First-principles data

formula  space group  system  method  remark  result  experimental value
Ru2CoNi  P3m1  -  GGA-PBE  -  bulk resistivity × MFP, directional mean 6.194 10⁻¹⁶ Ω m²; basal-plane resistivity scaling figure of merit (ρ$_{0λ}$) 6.245 10⁻¹⁶ Ω m²; c-axis resistivity scaling figure of merit (ρ$_{0λ}$) 6.093 10⁻¹⁶ Ω m²  -
Ti3Sn3N8  P-6  -  GGA-PBE  -  heat of formation -0.46 eV/atom  -
LaThW$_2$B$_8$  #38  +0.75% equibiaxial strain in (001)  SevenNet-0 (machine-learned potential)  -  strain energy 1.048 meV atom⁻¹; direction-averaged in-plane stress σ$_{ip}$ (positive for tension) 1.916 GPa  -
ScInGa$_2$O$_6$  #146  +1.5% (0001) biaxial strain, out-of-plane dimension fixed  GGA-PBE  -  mean nearest-neighbour (NN) spacing 2.024 angstrom; d$_{min}$(Sc–first shell) 2.089 angstrom; maximum distance from Sc to its first-shell neighbors 2.240 angstrom  -
WMo$_3$Se$_2$Te$_6$  #187  -  WC  -  calculated direct band gap 0.547 eV  -
MoS2  -  sheet, -0.5% uniaxial strain along a shortest lattice vector  GGA-PBE  -  mean nearest-neighbour (NN) spacing 2.409 angstrom; distance between the outermost atomic planes 3.129 angstrom; d$_{min}$(S–first shell) 2.409 angstrom; maximum distance from S to its first-shell neighbors 2.414 angstrom; in-plane lateral strain 0.123 %  -
Al$_8$C$_3$Si$_3$  #8  -  GGA-PBE  -  d$_{min}$(C–first shell) 1.964 angstrom; maximum distance from C to its first-shell neighbors 2.177 angstrom  -
ZnCr2O4  Fd-3m  +2.4% biaxial strain in the (001) plane, other dimensions held  GGA-PBEsol  not the ground state; without LO-TO splitting  ω$_{max}$(Γ) 615 cm⁻¹  unstrained ZnCr2O4 (cubic spinel, Fd-3m): highest zone-centre phonon 688 cm⁻¹ (single crystal, 300 K, Raman scattering)